DFT results

* Sr3Zn2Sn4(110) surface (C2/m, no. 12), 8.7 Å thick layer: BEEF-vdW work function Φ 3.4 eV
* AgGaP2Se6 (P-31c, no. 163): optPBE-vdW calculated energy gap 0.4 eV; vs expt.: AgGaP2Se6 (β, trigonal): band gap 1.91 eV
* Sc3Co2Al4 (P-6): GGA-PBEsol density of states N(E) averaged over approximately E_F ± 0.4 eV 0.601 states/eV per atom, spin polarisation in the vicinity of the Fermi level -7.41 %, maximum atom-resolved spin moment 0.492 Bohr magnetons
* La2Ir3PdAl4 (P-4m2), neutral Al-on-Pd antisite, 40-atom cell: r2SCAN+SOC density of states N(E) averaged over approximately E_F ± 0.4 eV 0.607 states/eV per atom
* FrRb3Se2 (P-4m2, no. 115), neutral point defect Vac_Rb (site 3 of 3), 24-atom supercell: r²SCAN net μ_spin per cell 1 Bohr magnetons, maximum atom-resolved spin moment 0.177 Bohr magnetons
* lutetium vanadate (LuVO4) (C2/c, no. 15), point defect Pt_Lu, 1/4 substitution: HSE calculated width of the largest electronic gap close to E_F 2.074 eV, calculated electronic gap between occupied and empty levels 2.074 eV, net μ_spin per cell 1 Bohr magnetons, maximum atom-resolved spin moment 0.553 Bohr magnetons; vs expt.: LuVO4 (I41/amd): optical gap 3.76 eV (at an unstated temperature, by optical absorption, on a single crystal)
* Mg2TeSO8 (P-4m2, no. 115): HSE median energy of optical transitions 13.06 eV
* Rh3Sn4 (R-3m), (10-11) surface, 10.5 Å film: vdW-DF-C09 work function Φ 4.2 eV
* Zr2CuZn6(10-10) surface (P-3m1, no. 164), 9.3 Å thick layer: HSE work function Φ 3.8 eV
* CoNi(11-20) surface (P-6m2, no. 187), 7.4 Å thick layer: BEEF-vdW work function Φ 4.6 eV
* scheelite-type gadolinium orthovanadate, point defect Cl_O, 1/16 substitution: HSE calculated electronic gap between occupied and empty levels 2.707 eV, net μ_spin per cell 29 Bohr magnetons, maximum atom-resolved spin moment 6.849 Bohr magnetons
* TiTa2WN4 (P3m1): r2SCAN+SOC density of states N(E) averaged over approximately E_F ± 0.4 eV 0.239 states/eV per atom
* NaLa2TaO6 (R3), F substituting for O (site 1 of 2), 1 in 24: r²SCAN (remark: doubtful: it includes the strain energy of another functional's geometry) substitutional energy 0.8 eV
* AgSn2As3 (Cc, no. 9): r²SCAN bulk modulus B 56 GPa
* Ga2SSe2(010) surface (Cm, no. 8), 9.4 Å thick layer: DFT-LDA (remark: doubtful: it includes the strain energy of another functional's geometry) γ_surf 0.6 J m⁻²
* Ta5S8, point defect Nb_Ta (site 1 of 3) in a sheet, 1/10 substitution: SevenNet-0 (machine-learned potential) substitutional energy 0.0 eV
* TiNbGaC (P-6m2): r2SCAN+D3(BJ)-ATM density of states N(E) averaged over approximately E_F ± 0.4 eV 0.302 states/eV per atom
* zirconium oxide (ZrO2) (Pbcn, no. 60): DFT-LDA orientationally averaged effective hole mass (harmonic average) 2.233 m₀
* Fe5GaAl4(110) surface (P4/mmm, no. 123), 6.0 Å thick layer: HSE (remark: doubtful: it includes the strain energy of another functional's geometry) γ_surf 0.8 J m⁻²
* HgGa2Se2, film, in (010) orientation,, approximately 9 Å in thickness, {11-20}-oriented in the parent hexagonal frame, tellurium in place of the outermost selenium: GGA-PBEsol ⟨d_NN⟩ 2.589 Å, out-of-plane distance between the outermost atoms 8.226 Å, nearest-neighbor distance between a substituted site and the rest of the film 2.503 Å
* BaPt2CuGa4(10-10) surface (R-3m, no. 166), 3.7 Å thick layer: rev-vdW-DF2 (remark: doubtful: it includes the strain energy of another functional's geometry) γ_surf 1.0 J m⁻²
* In2Si2O7 (C2/m): HISS calculated width of the largest electronic gap close to E_F 5.914 eV, calculated electronic gap between occupied and empty levels 5.914 eV
* In2Ga3Al3N8 (R3m, no. 160), point defect C_N (site 1 of 8), 3.12% C-doped: HSE (remark: doubtful) net μ_spin per cell 1 Bohr magnetons
* V2FePt3(010) surface (Cmmm, no. 65), 22.6 Å thick layer: r2SCAN+rVV10 (remark: not the ground state; doubtful: the cells may be in different spin or electronic states, so their differences needn't come from the stated change) work function Φ 4.8 eV